Formula	Space group	Case	Functional	Remark	Total magnetic moment per atom [μB/atom]	observed
W$_{3}$Mo$_{3}$Co$_{7}$	R3m	lattice fixed to that of Nb$_{3}$Mo$_{3}$Co$_{7}$	r2SCAN meta-GGA	-	0.87	-
La$_{2}$V$_{2}$O$_{7}$	Fd$\bar{3}$m	-	DFT (PBEsol)	-	0.18	-
Cs$_{4}$MnNi$_{3}$F$_{12}$	R$\bar{3}$m	-	HSE03	-	0.55	-
AgMnVO5	Pmn21	-	PBE+U	-	0.38	-
V$_{2}$SiN	P4/mmm	-	TPSS	not the ground state	0.16	-
cubic perovskite monostrontium ruthenate	-	P = 5 GPa	DFT (PBE)	doubtful	0.28	SrRuO3 (Pnma): net moment 0.324 μB/atom (roughly, extrapolated to 0 K, by SQUID magnetometry, on a single crystal)
GeNi$_{2}$O$_{4}$	I$\bar{4}$2m	lattice fixed to that of GeCu$_{2}$O$_{4}$	DFT (PBE)	doubtful	0.02	-
cobalt metal (Co)	Fm$\bar{3}$m	-	DFT-LDA	-	1.50	saturation moment per atom 1.7 μB (close-packed cubic)